Computed values

Calculations on Na3H6VO7 (space group R3) with PBE yield a lattice parameter along the a axis of 8.595 angstrom, a c of 7.840 angstrom, a calculated density of 2.364 g cm⁻³ and a mean NN distance of 1.449 angstrom. When it is measured, a = 8.51, c = 7.788 Å (298 K, X-ray diffraction).
Calculations on beta-YPS (space group No. 12) (biaxial ε∥ = -0.75%, (100) plane) with PBEsol yield a lattice parameter along the a axis of 6.888 angstrom, a b-axis length of 8.899 angstrom, a c of 4.704 angstrom, a calculated density of 4.065 g cm⁻³, a mean NN distance of 1.743 angstrom and a shortest bond length from O to its first coordination sphere of 1.630 angstrom. As measured, Y2Si2O7 (C2/m) has a = 6.875, b = 8.97, c = 4.721 Å (powder diffraction, on the paper's own axes). As measured, unstrained Y2Si2O7 (keiviite, monoclinic, thortveitite group, C2/m) has a density of 4.05 g/cm³.
Calculations on In4As3P (space group P-43m) with PBEsol yield a lattice parameter along the a axis of 6.037 angstrom, a calculated density of 5.397 g cm⁻³ and a mean NN distance of 2.592 angstrom.
Calculations on WMo3 (space group Pmma) (+3.6% uniaxial strain along [001]) with PBEsol yield a lattice parameter along the a axis of 3.119 angstrom, a b-axis length of 4.370 angstrom, a c of 9.191 angstrom, a calculated density of 12.50 g cm⁻³, a mean NN distance of 2.685 angstrom and a shortest bond length from W to its first coordination sphere of 2.685 angstrom.